Within DFT-PBE, BaLa2CoO5 in I4/mcm is found to have a V/N of 15.5 A^3/atom. Within DFT-r2SCAN, PtCr in P6_3/mmc, hexagonal is found to have a V/N of 14.7 A^3/atom. Within DFT-r2SCAN, OsBi2LiO6 in R3, rhombohedral is found to have a V/N of 12.7 A^3/atom. SrBaSb in I4/mmm, tetragonal was studied in r2SCAN+rVV10, where its V/N equals 40.2 A^3/atom. Sr2CuH6 in I4/mmm was studied in DFT-r2SCAN, where its V/N equals 11.2 A^3/atom. RuNiTa2 in Fm-3m, cubic was studied in DFT-r2SCAN, where its V/N equals 15.1 A^3/atom. AlAgS2 in P3m1, trigonal was studied in r2SCAN+rVV10, where its V/N equals 18.1 A^3/atom. In the lab, AlAgS2 (P3m1) shows a volume of 18.14 Å³/atom (diffraction). Mg2BaF6 in Fm-3m, cubic was studied in DFT-HSE06, where its V/N equals 14.0 A^3/atom. Within DFT-PBE, Re3MoW4 in P-4m2, tetragonal is found to have a V/N of 15.8 A^3/atom. BeWB in Pnma, orthorhombic was studied in DFT-PBE, where its V/N equals 9.6 A^3/atom. Be3O(CN2)2 in P-3m1 was studied in DFT-r2SCAN, where its V/N equals 7.5 A^3/atom. Within DFT-PBEsol, ZnNi2Co2 in I4/mmm, tetragonal is found to have a V/N of 10.8 A^3/atom.